Calculated properties

| crystal | symmetry | case | functional | result | measured |
|---|---|---|---|---|---|
| monoclinic Ba2O2RuSe2 | C2/m | - | DFT (r2SCAN) | cell length a 12.36 angstrom; b-axis length 4.033 angstrom; c lattice constant 7.229 angstrom; angle between the a and c axes of the conventional cell 120.3 ° | - |
| NiAl2O4 | I41/amd | Ti substituting for Ni, 1 in 4 | DFT-PBEsol | cell length a 5.716 angstrom; c lattice constant 8.150 angstrom; mean distance between the dopant and its 4 nearest neighbours 1.880 angstrom; relative change in volume per atom 1.371 % | - |
| orthorhombic ordered Sn0.3Ge0.4Si0.3 | Imm2 | boron at the tin position (site 2 of 3), 1 in every 9 substituted | DFT (r2SCAN) | cell length a 4.086 angstrom; b-axis length 4.071 angstrom; c lattice constant 29.03 angstrom; mean distance between the dopant and its 4 nearest neighbours 2.107 angstrom; relative change in volume per atom -4.941 % | - |
| monoclinic ordered MoP0.75As1.25 | Cm | - | DFT (r2SCAN) | cell length a 8.868 angstrom; b-axis length 3.264 angstrom; c lattice constant 13.39 angstrom | - |
| tetragonal K2Na2SeTe | P4mm | sulfur at the tellurium position, 1 in every 8 substituted | DFT (r2SCAN) | cell length a 4.866 angstrom; c lattice constant 7.940 angstrom; mean distance between the dopant and its 9 nearest neighbours 3.214 angstrom; relative change in volume per atom -1.774 % | - |
| triclinic RhSSn | P-1 | tellurium at the sulfur position, 1 in every 12 substituted | DFT (r2SCAN) | cell length a 6.250 angstrom; b-axis length 6.273 angstrom; c lattice constant 6.308 angstrom; mean distance between the dopant and its 4 nearest neighbours 2.605 angstrom; relative change in volume per atom 1.791 % | - |
| tetragonal HfO6TaV | P42nm | - | hybrid DFT (HSE06) | cell length a 4.727 angstrom; c lattice constant 9.308 angstrom; ρ 8.084 g/cm^3; avg. NN distance rNN 1.997 angstrom; separation of the closest pair of atoms 1.977 angstrom | - |
| Na2CdTiO4 | I-4 | N substituting for O, 1 in 16 | DFT (r2SCAN) | cell length a 5.105 angstrom; c lattice constant 9.271 angstrom; average distance from the impurity site to its closest neighbour 1.934 angstrom; relative change in volume per atom 0.817 % | - |
| cubic InN | - | rhodium at the indium position, 1 in every 16 substituted | DFT-PBEsol | cell length a 4.975 angstrom; mean distance between the dopant and its 4 nearest neighbours 1.975 angstrom; relative change in volume per atom -0.678 % | - |
| orthorhombic CoFeIP | Pmm2 | - | r2SCAN+rVV10 | cell length a 3.696 angstrom; b-axis length 3.734 angstrom; c lattice constant 5.382 angstrom; ρ 6.097 g/cm^3; avg. NN distance rNN 2.229 angstrom; avg. interlayer spacing 5.381 angstrom | - |
| cubic Cs2I6Pt | Fm-3m | - | DFT (r2SCAN) | cell length a 11.57 angstrom | a = 11.361 Å (diffraction) |
| orthorhombic MgNiO2 | Pmmm | chlorine at the oxygen position (next to 4 Mg and 2 Ni), 1 in every 24 substituted | DFT (r2SCAN) | cell length a 2.994 angstrom; b-axis length 2.994 angstrom; c lattice constant 4.200 angstrom; mean distance between the dopant and its 6 nearest neighbours 2.297 angstrom; relative change in volume per atom 3.371 % | - |
| monoclinic Al6Ir5 | C2/m | - | DFT (r2SCAN) | cell length a 7.216 angstrom; b-axis length 12.68 angstrom; c lattice constant 4.232 angstrom | - |
| ZnGeAs2 | C2 | - | DFT (r2SCAN) | cell length a 11.36 angstrom; b-axis length 11.36 angstrom; c lattice constant 12.54 angstrom | - |
| tetragonal CaGe2Ru2Sr | P4mm | - | DFT (r2SCAN) | cell length a 4.355 angstrom; c lattice constant 6.950 angstrom | - |
| monoclinic AlAs2Ga3P2 | Pm | - | DFT (r2SCAN) | cell length a 5.560 angstrom; b-axis length 3.933 angstrom; c lattice constant 7.869 angstrom | - |